Calculated properties

According to PBEsol, lithium bromide (P4$_2$/mnm) has a cell length a of 6.973 Å, a length of lattice vector c of 4.200 Å, a D$_{calc}$ of 2.825 g cm⁻³ and a mean nearest-neighbor separation of 2.499 Å. Experiment gives LiBr (phase not stated) a density of 3.464 g/cm³ (298 K, cubic). At the r2SCAN level, CaMg5Se6 (C2/m) (+0.5% biaxial strain in the (100) plane) shows a cell length a of 6.790 Å, a cell length b of 11.85 Å, a length of lattice vector c of 6.834 Å, a D$_{calc}$ of 4.073 g cm⁻³, a mean nearest-neighbor separation of 2.717 Å and a shortest center-to-vertex distance in the Ca coordination polyhedron of 2.878 Å. According to r2SCAN, NaCuSe (Cmcm) has a cell length a of 5.955 Å, a cell length b of 7.500 Å, a length of lattice vector c of 5.834 Å, a D$_{calc}$ of 4.219 g cm⁻³, a mean nearest-neighbor separation of 2.528 Å and a shortest center-to-vertex distance in the Se coordination polyhedron of 2.269 Å. At the HSE06+D3 level, hydrogen bromide phase III (1 GPa) shows a cell length a of 6.138 Å, a cell length b of 5.152 Å, a length of lattice vector c of 5.382 Å, a D$_{calc}$ of 3.157 g cm⁻³, a mean nearest-neighbor separation of 1.443 Å and a shortest center-to-vertex distance in the H coordination polyhedron of 1.443 Å. In experiments on HBr (Cmc21), a = 6.12, b = 5.44, c = 5.614 Å (diffraction, on the paper's own axes). In experiments on HBr (cubic, Fm-3m) at ambient pressure, the density is 2.78 g/cm³ (100 K).